Simulation summary

Li5BrCl4 (R3m) was studied in DFT-PBE, where its heat of formation equals -1.8 eV/atom.
Within r2SCAN+D4, B2H2S3 (P-1, #2) is found to have a theoretical density of 1.83 g cm⁻³ and an energy relative to competing phases of 99 meV per atom.
Within DFT-HSE06, SrZnSbH (Pmn21) is found to have a calculated minimum direct band gap of 2.12 eV, a theoretical density of 5.30 g cm⁻³ and an energy relative to competing phases of 22 meV per atom.
Within DFT-r2SCAN, TiFeBa2O6 (R3m, #160) is found to have a theoretical density of 5.94 g cm⁻³, an energy relative to competing phases of -1 meV per atom and a crystal binding energy relative to isolated atoms of 5.88 eV/atom.
RbLuTa2O7 (I-4m2) was studied in DFT-HSE06, where its calculated minimum direct band gap equals 4.37 eV, its theoretical density equals 8.10 g cm⁻³ and its energy relative to competing phases equals 75 meV per atom.
GeTe (R-3m) was studied in r2SCAN+D4, where its net magnetic moment μ equals 0.0 μB per atom.
Sn2Sc7B10 (P-6m2, #187) was studied in DFT-PBE, where its theoretical density equals 4.56 g cm⁻³, its energy relative to competing phases equals 24 meV per atom, its crystal binding energy relative to isolated atoms equals 5.91 eV/atom and its density of states at the Fermi energy equals 0.46 per eV per atom.
Within r2SCAN+U, NbCoCs3O5 (P21/m, #11) is found to have a heat of formation of -2.1 eV/atom.
Sc2Cs3Br9 (R3m, #160) was studied in r2SCAN+rVV10, where its theoretical density equals 4.21 g cm⁻³, its energy relative to competing phases equals -39 meV per atom and its crystal binding energy relative to isolated atoms equals 3.80 eV/atom.
Within DFT-r2SCAN, NiCeC2 (Cc, #9) (spin-unpolarized) is found to have a shear elastic modulus of 72.2 GPa and a Young's modulus E of 189 GPa.
Within PBEsol+DMFT at 600 K, paramagnetic, alpha-MoCl3 (C2/m) is found to have a largest unscreened (instantaneous) local moment along one axis within DMFT of 3.00 μ_B, a max. long-lived local moment mz (DMFT, PM phase) of 2.8 μ_B and a DMFT band gap in the paramagnetic phase of 1.7 eV.
Co2Sr3O4Cl2 (I4/mmm, #139) was studied in r2SCAN+U, where its net magnetic moment μ equals 0.0 μB per atom.
Pt2IrNi4Ta3 (C2/m, #12) was studied in DFT-r2SCAN, where its cell volume per atom equals 14 A^3/atom.
Within r2SCAN+U+rVV10, Mn2CrBr2Cl4 (P21/c) is found to have a cell volume per atom of 23 A^3/atom.
Within DD-RSH-CAM, Cl2O (I41/amd) is found to have a calculated bandgap energy of 4.9 eV.
Within r2SCAN+U, CoNiTl2Cl6 (P4/mmm, #123) is found to have a heat of formation of -1.1 eV/atom.
VCr2O5 (Cc, #9) was studied in r2SCAN+U (remark: the magnetic order is undecided), where its largest site-resolved magnetic moment equals 2.44 μ_B and its energetic preference for ferromagnetism over the lowest-lying alternative ordering equals 0.0 meV per magnetic atom.
ZnCd2Te3 (R3m, #160) was studied in DFT-HSE06, where its calculated minimum direct band gap equals 1.55 eV.
Within DFT-r2SCAN, ZnCuKF6 (R-3m, #166) is found to have a largest site-resolved magnetic moment of 1.17 μ_B, a magnetisation μ0M of 0.00 T and an energetic preference for ferromagnetism over the lowest-lying alternative ordering of -48 meV per magnetic atom.
Within r2SCAN+U, RuTiMn2O6 (R-3, #148) is found to have a theoretical density of 5.40 g cm⁻³, an energy relative to competing phases of 31 meV per atom and a density of states at the Fermi energy of 0.14 per eV per atom.
YMn3O6 (C2/m) was studied in DFT-r2SCAN, where its heat of formation equals -2.5 eV/atom.
Within DD-r2SCANH with spin-orbit coupling, CuNaTe (P4/nmm, #129) is found to have a calculated bandgap energy of 1.8 eV.
orthorhombic Ca5Sb3 was studied in r2SCAN+rVV10, where its cell volume per atom equals 31 A^3/atom. Measurements on Ca5Sb3 (P63/mcm) find a volume of 31.02 Å³/atom (diffraction).
Within DFT-r2SCAN, LiAgO2 (Cmme) is found to have a calculated bandgap energy of 0.9 eV.
Within r2SCAN+rVV10, GaLiS2 (P3121, #152) is found to have a theoretical density of 3.03 g cm⁻³ and a crystal binding energy relative to isolated atoms of 3.80 eV/atom. In experiments on GaLiS2 (Pna21), the density is 2.94 g/cm³ (calculated X-ray density).
InRu2Gd2 (Immm, #71) was studied in DFT-r2SCAN, where its cell volume per atom equals 22 A^3/atom.
Within r2SCAN+rVV10, SnMnTl2Te4 (I-42m, #121) is found to have a largest site-resolved magnetic moment of 4.39 μ_B, a magnetisation μ0M of 0.00 T and an energetic preference for ferromagnetism over the lowest-lying alternative ordering of -17 meV per magnetic atom.
Within DFT-r2SCAN, Mg2BaF6 (P63/mcm, #193) is found to have a K0 of 66 GPa.
Cr2Na2O7 (C2/m, #12) was studied in DFT-r2SCAN, where its cell volume per atom equals 15 A^3/atom. Measurements on Cr2Na2O7 (P-1) find a volume of 14.97 Å³/atom (diffraction).
Within r2SCAN+D4, IrAsTe (Pmn21, #31) is found to have a heat of formation of -0.5 eV/atom.
Within DFT-r2SCAN, CuLiF4 (P21/c, #14) is found to have a heat of formation of -2.2 eV/atom.
Within r2SCAN+U, CrLa2O2I4 (P21/m, #11) is found to have a cell volume per atom of 31 A^3/atom.